Ga2Hf3 (P4/mbm, no. 127); optB88-vdW; electronic density of states near the Fermi level (within about 0.2 eV): 1.040 states/eV per atom
BaBrLaO2 (I4mm, no. 107); TASK; directional harmonic mean hole mass ⟨1/mh*⟩⁻¹: 3.320 m0
ZrMo2Se4Te2 (Cm); r2SCAN meta-GGA (remark: doubtful: it includes the strain energy of another functional's geometry); formation energy from the elements: -0.73 eV/atom
CoFe3TaZr (R3m, no. 160); r2SCAN meta-GGA (remark: doubtful: it includes the strain energy of another functional's geometry); formation energy from the elements: -0.06 eV/atom
W (tungsten); DFT (PBEsol); mean atomic volume: 15.7 Å3/atom [measured: volume 15.85 Å³/atom (298 K, diffraction)]
As3Pd4Sr2 (I-4m2, no. 119), +1% biaxial strain parallel to (001); r2SCAN meta-GGA; εzz (z normal to the (001) plane): -0.883 %
Ag2CdGa2S8Zn3 (P1, no. 1); revPBE0; theoretical minimum direct energy gap: 3.450 eV
AuCoTi2 (P4/mmm, no. 123); r2SCAN meta-GGA; magnetization M: 0.40 μ_B/atom
SiSn (P4122, no. 91); r2SCAN meta-GGA; unit-cell edge length a: 6.015 angstrom; lattice constant c: 5.960 angstrom; ρ: 4.522 g/cm^3; mean nearest-neighbour (NN) spacing: 2.522 angstrom; shortest Sn–neighbor distance in the first coordination shell: 2.610 angstrom; first-shell Sn bond distance (max.): 2.752 angstrom
TiGe3 (Cmcm); r2SCAN+SOC; electronic density of states near the Fermi level (within about 0.2 eV): 0.342 states/eV per atom
CsNa2OSe3Ta (Cm, no. 8); r2SCAN meta-GGA; theoretical bandgap energy: 2.96 eV
GaP5Sc2Y2 (R-3m, no. 166); r2SCAN+SOC (remark: doubtful: it includes the strain energy of another functional's geometry); formation energy from the elements: -1.35 eV/atom
InLu2NSc (P4/mmm, no. 123); r2SCAN meta-GGA; ρ: 8.911 g/cm^3; mean nearest-neighbour (NN) spacing: 2.479 angstrom; unit-cell edge length a: 4.658 angstrom; lattice constant c: 4.498 angstrom; average nearest-neighbor distance at the 2-coordinate Lu site: 2.329 angstrom
ScSiGe (Cmcm); r2SCAN meta-GGA; formation energy from the elements: -0.43 eV/atom
GeHgSe4Sr (Ama2, no. 40); DFT (PBEsol); directional harmonic mean hole mass ⟨1/mh*⟩⁻¹: 0.560 m0
MgHg4S5 (P3m1), P3m1 order with 10% unlike pairs; r2SCAN+D4 (remark: doubtful: it includes the strain energy of another functional's geometry); relative energy vs. the P3m1 ordering with 20% heteroatomic pairs: -1.159 meV/atom